Ni2ZrSi2(100) surface (I4/mmm), 11.2 Å film by DFT (PBEsol) → surface energy σ 2.5 J m⁻²
ScInCrF6 (C2) by PBEsol+U → largest on-site spin moment 3.753 Bohr magnetons
MgLa3AlS7 (P63), Cl substituting for S (site 3 of 3), 1 in 14 by r2SCAN+rVV10 → calculated largest Eg near the Fermi energy 2.595 eV, calculated electronic gap between occupied and empty levels 0.000 eV
Hf2PSe2 (R-3m), sheet, 1 layer by r2SCAN+D3(BJ) → mean nearest-neighbor separation 2.632 Å, thickness d from the bottommost to the topmost atom 6.191 Å, a 3.698 Å
Cd2Zn6S5Se3 (P3m1), neutral S vacancy (site 5 of 5), 48-atom cell by HSE06 hybrid DFT → calculated largest Eg near the Fermi energy 1.903 eV, calculated electronic gap between occupied and empty levels 1.903 eV
Mg2Ge2PSbAs2 (C2) by PBEsol+D3 → V/N 25 Å³/atom
BeZnSe2 (Pmc21), neutral Se vacancy (site 2 of 2), 32-atom cell, from the pure elements by GAM → defect formation enthalpy ΔHf 2.9 eV
Nb2SnPtS8 (Pm), nanosheet, 2 layers by r2SCAN+rVV10 → cleavage energy Ecl 0.4 J m⁻²
divanadium pentoxide (V2O5) (C2/m) by HSE06 hybrid DFT (remark: doubtful: it relaxed to a cell whose proportions differ from the given one's by over 8%) → calculated largest Eg near the Fermi energy 3.628 eV, calculated electronic gap between occupied and empty levels 3.628 eV [expt.: V2O5 (layered bulk V2O5, Pmmn): optical gap = 2.35 eV (optical measurement from earlier literature)]
Si5Ge2CSn2 (Cm) by r2SCAN meta-GGA → calculated density 4.297 g/cc, mean nearest-neighbor separation 2.242 Å, a 12.73 Å, lattice parameter b 3.898 Å, cell length c 9.493 Å, angle between the a and c axes of the conventional cell 118.6 °
Y2NiAs2 (P63/mmc) by HSE03 → calculated bandgap energy 0.0 eV
TiCoScSi2 (C2/m) by GAM (remark: doubtful: it includes the strain energy of another functional's geometry) → formation energy from the elements -0.8 eV per atom
ZrTiNb2N4 (P3m1), (11-20) surface, 7.5 Å film by DFT (PBEsol) → electron work function 3.8 eV
CuFrO(100) surface (Cmcm), 6.1 Å film by HSE06 hybrid DFT → EA 1.0 eV
AlRh2Ta, thin (110)-oriented layer, about 10 Å thick, with Sn for the outermost Al by HISS → calculated bandgap energy 0.0 eV
BiBaLi (P4/nmm) by TASK (remark: doubtful) → electron band mass 0.23 m0
AuAlSe2 (C2/m) by DFT-LDA → V/N 22 Å³/atom
Sr2Zn3O5, (010) film, about 8 Å thick (on the ordered crystal's own axes), with Cd for the outermost Zn by sX-LDA → calculated bandgap energy 2.5 eV
Rb3TlTa2S2Br10 (Pmm2) by vdW-DF3-opt2 (remark: doubtful: it includes the strain energy of another functional's geometry) → formation energy from the elements -1.5 eV per atom
Zn3CdTe4(010) surface (Cm), 10.9 Å film by CHGNet 0.3.0+D3(BJ) (machine-learned potential) → surface energy σ 0.3 J m⁻²
IrBiS (P213) by HSE06 hybrid DFT → isotropic shear modulus μ (Hill approximation) 88.79 GPa, Young's modulus E in the Hill approximation 221.2 GPa, C11 291.2 GPa, C12 71.62 GPa, C44 77.02 GPa, νH 0.245
Al3Ga2InSb6 (Pm), V_Ga^{0} defect (site 1 of 2), 48-atom cell, from the pure elements by MACE-MPA-0+D3(BJ) (machine-learned potential) → defect formation enthalpy ΔHf 1.5 eV
W2Ta5(0001) surface (R-3m), 6.5 Å film by HISS → density of states N(E) averaged over approximately EF ± 0.2 eV 0.921 states/eV per atom
FePSe (P2_1/c), V_Fe^{0} defect, 48-atom cell, from the pure elements by SevenNet-l3i5 (machine-learned potential) → defect formation enthalpy ΔHf 2.1 eV